Computed values

formula; space group; case; method; remark; result; experiment
Hg2Zn3Se2Te3; R3m; -; LDA; doubtful: it includes the strain energy of another functional's geometry; formation energy -0.3 eV per atom; -
TiW(010) slab; Cmme; film thickness 6.8 Å; r2SCAN; -; surface energy 2.7 J/m²; -
Ni4Cu3Zn; I4/mmm; -; HISS; doubtful; density of states within about 0.2 eV of the Fermi level 0.233 states/eV per atom; -
SnGe2(001) slab; C2/m; H-terminated 8.2 Å slab; r2SCAN; -; surface energy relative to the bulk and H2 molecules 0.345 J/m²; -
Al4S4TeSe; Cm; -; SevenNet-l3i5+D3(BJ) (machine-learned potential); -; formation energy -0.9 eV per atom; -
K5AuP2; R-3m; (11-20) surface, 11.1 Å film; r2SCAN; doubtful: it includes the strain energy of another functional's geometry; surface energy 0.4 J/m²; -
Zn3STe2; C222; neutral Zn interstitial, 24-atom cell, from the pure elements; HSE06; -; formation energy 1.9 eV; -
CoPt3Ni4; Cm; -; HSE06; -; "density of states within about 0.4 eV of the Fermi level 0.306 states/eV per atom; spin polarisation near the Fermi level -37.86 %; largest spin moment on one atom 2.256 μB"; -
Zr3In2Al; P4/mmm; -; BEEF-vdW; -; density of states within about 0.2 eV of the Fermi level 0.761 states/eV per atom; -
Ir2Pt; P-3m1; Ag substituting for Pt, 1 in 9; r2SCAN; -; "lattice constant a 2.745 Å; lattice constant c 6.714 Å; mean distance from the doped site to its 12 nearest neighbours 2.766 Å; change in volume per atom 0.273 %"; -
InSbSe2(10-10) slab; R-3m; film thickness 9.6 Å; HSE06; -; ionization potential 4.5 eV; -
WAs2; C2/m; Sn substituting for W, 8.33% Sn; r2SCAN; -; density of states within about 0.4 eV of the Fermi level 0.393 states/eV per atom; -
CaMgIn(001) slab; Pnma; film thickness 8.7 Å; HSE06; -; work function 3.2 eV; -
BaIn2Te4; P4/nbm; -; r2SCAN; -; hole mass (harmonic mean over directions) 0.711 m_e; -
tantalum(IV) sulfide; R-3m; Bi_{Ta}, 1/8 substitution; r2SCAN+D3(BJ); -; density of states within about 0.4 eV of the Fermi level 0.424 states/eV per atom; -
SrInClBr2(010) slab; P2_1/m; film thickness 11.8 Å; HSE12+SOC; -; calculated band gap 4.4 eV; -
Mg3RhCu2(10-10) slab; P-3m1; film thickness 7.6 Å; r2SCAN; -; "mean distance to the nearest neighbour 2.573 Å; distance between the film's outermost nuclei 6.371 Å; shortest distance between two atoms 2.530 Å"; -
Cd2HgSe3; Imm2; Li_{Hg}, 1/5 substitution; r2SCAN; doubtful; substitution energy -1.0 eV; -
Zn4Se2TeS; Pm; -; vdW-DF3-opt1; doubtful: it includes the strain energy of another functional's geometry; energy of mixing from Zn2SeTe and Zn2SeS in the R3m structure 17.29 meV/atom; -
Ti2AlC MAX phase; -; vanadium-on-Al substitution, 1/8 substitution; r2SCAN+D3(BJ)-ATM; -; "density of states within about 0.4 eV of the Fermi level 0.461 states/eV per atom; spin polarisation near the Fermi level 2.45 %; net spin moment of the cell 3.036 μB; largest spin moment on one atom 2.217 μB"; -
lead(II) telluride(11-20) slab; P6_3/mmc; film thickness 9.0 Å; PBEsol; -; electron affinity 3.9 eV; PbTe (Fm-3m): electron affinity 4.6 eV (photoemission)
LuCuO2; R-3m; -; MACE-MPA-0 (machine-learned potential); -; formation energy -2.6 eV per atom; -
LiCu3MnSe4; P-43m; Fe_{Mn}, 1/4 substitution; HSE06; -; "net spin moment of the cell 13 μB; largest spin moment on one atom 4.067 μB"; -
α-Ta2C; P-3m1; Ru substituting for Ta, 1 in 18; HSE06; -; density of states within about 0.4 eV of the Fermi level 0.244 states/eV per atom; -